Calculated properties

Crystal	Space group	System	Functional	Remark	Result	expt.
gallium phosphide (GaP)	-	at the lattice parameters of AlP	DFT-LDA	without LO-TO splitting	highest zone-center phonon 352 cm-1	unstrained GaP (zinc blende, F-43m): highest zone-centre phonon 367 cm⁻¹ (Raman spectroscopy)
HfZrO4	Cmmm	-	PBE0@PBE	-	computed band gap 6.4 eV	-
tetragonal zirconia (ZrO₂)	P4₂/nmc	under uniaxial strain of -1% in the [110] direction	GW (G0W0@PBE)	-	computed smallest direct gap 5.609 eV	ZrO2 (tetragonal, P42/nmc): smallest direct gap 5.87 eV (film, nanostructure, 5 nm layers in Al2O3 nanolaminate, Al2O3 absorption subtracted, optical transmission and reflection)
rhombohedral MgZnO₂	R-3m	under uniaxial strain of -1.5% in the [11-20] direction	DFT-LDA	-	computed smallest direct gap 2.473 eV	MgZnO2 (alloy, P63mc): band gap 4.5 eV (film)
rhombohedral SiGe	R-3m	under uniaxial strain of +1% in the [11-20] direction	GFN1-xTB (tight binding)	without LO-TO splitting	highest zone-center phonon 432 cm-1	Si0.5Ge0.5 (diamond-type random alloy, Fd-3m): highest zone-centre phonon 490 cm⁻¹ (film, 300 K, Raman scattering)
rhombohedral Sc₄InN₅	R-3m	-1% (0001) biaxial strain	DFT (PBE)	-	lattice constant a 3.198 Å; lattice constant c 39.46 Å; density 5.197 g/cm³; mean distance to the nearest neighbour 2.256 Å; shortest distance from In to its first shell of neighbours 2.317 Å; longest distance from In to its first shell of neighbours 2.317 Å	-
trigonal YSc₂Ga₃N₆	P3m1	-	PET-MAD-S 1.6 (machine-learned potential)	-	formation energy -1.1 eV/atom	-
triclinic Y₂Ga₂AlInN₆	P1	under uniaxial strain of -1.5% in the [001] direction	DFT-LDA	-	electron effective mass 0.39 m_e	-
hexagonal Mn₅Si₃	P6₃/mcm	+1.5% (0001) biaxial strain	DFT (PBE)	-	volume 12 Å³/atom	unstrained Mn5Si3 (P63/mcm): volume 12.44 Å³/atom (diffraction)
hexagonal WMoS₂Te₂	P-6m2	+1.6% (10-10) biaxial strain	r²SCAN+rVV10	-	energy relative to the unstrained cell 3.575 meV/atom; mean in-plane stress, positive in tension 1.666 GPa	-
hexagonal ScBi₂AlO₆	P-6m2	-	DFT (PBE)	-	hole mass (harmonic mean over directions) 1.443 m_e; shear modulus (Hill average) 45.70 GPa; Young's modulus (Hill average) 124.0 GPa; elastic constant C11 178.6 GPa; elastic constant C12 125.4 GPa	-
trigonal Pb₂SnZr₃O₉	P-3m1	-	DFT (PBE)	doubtful: it includes the strain energy of another functional's geometry	formation energy -2.5 eV/atom	-
Bi2RuFeO6	R3	-	DFT (PBE)	not the ground state	density of states within about 0.2 eV of the Fermi level 0.690 states/eV per atom; largest spin moment on one atom 3.454 μB	-
orthorhombic samarium barium copper oxide (Ba₂SmCu₃O₇)	Pmmm	-2% (001) biaxial strain	PET-OMat-S (machine-learned potential)	-	energy relative to the unstrained cell 9.723 meV/atom; mean in-plane stress, positive in tension -5.772 GPa	-
cubic LiMgAgSn	F-43m	-	r2SCAN meta-GGA	-	lowest optical phonon at the zone centre (negative if imaginary) 113.5 cm⁻¹	-
gallium nitride (GaN)	-	+1.2% (11-20) biaxial strain	HSE06@PBE	-	computed band gap 3.0 eV	unstrained GaN (P63mc): band gap 3.4 eV (bulk)
RbCuMnN2	P-4m2	-	DFT (PBE)	-	magnetic moment 0.6 μB/atom	-
cubic Sn₄Se₃S	Pm-3m	-	MACE-MPA-0 (machine-learned potential)	-	shear modulus (Hill average) 20.05 GPa; Young's modulus (Hill average) 53.09 GPa; elastic constant C11 112.7 GPa; elastic constant C12 18.93 GPa; elastic constant C44 10.41 GPa; Poisson's ratio (Hill average) 0.324	-
alpha-molybdenum ditelluride	-	ε = +3.6% along [1-100], all other strain components zero	vdW-DF-cx	doubtful	electron effective mass 0.57 m_e	-
Li8GeO6	R-3	-	SevenNet-l3i5+D3(BJ) (machine-learned potential)	without LO-TO splitting	highest zone-center phonon 654 cm-1	-
iridium (Ir)	-	-	optB88-vdW	-	density of states within about 0.2 eV of the Fermi level 0.987 states/eV per atom; mean Fermi velocity 7.525 10⁵ m/s; Drude plasma energy (mean over directions) 10.46 eV; resistivity times mean free path, ρλ (mean over directions) 3.708 10⁻¹⁶ Ω m²	Ir (Fm-3m): product of resistivity and mean free path 3.8 10⁻¹⁶ Ω m² (film, 295 K, by Fuchs' model, Fuchs-Sondheimer fit of resistivity against thickness)
trigonal K₃IBr₂	P-3m1	-	MACE-MPA-0 (machine-learned potential)	-	shear modulus (Hill average) 6.27 GPa; Young's modulus (Hill average) 16.06 GPa; elastic constant C11 19.75 GPa; elastic constant C12 7.15 GPa; elastic constant C13 9.32 GPa; elastic constant C33 18.92 GPa	-
trigonal zinc germanium nitride (ZnGeN₂)	P3m1	-	PBE+D3(BJ)	doubtful: it includes the strain energy of another functional's geometry	formation energy 0.0 eV/atom	-
KNbO3	P4mm	-2.25% uniaxial strain along [110]	r²SCAN+D3(BJ)-ATM	doubtful	electron effective mass 0.43 m_e	-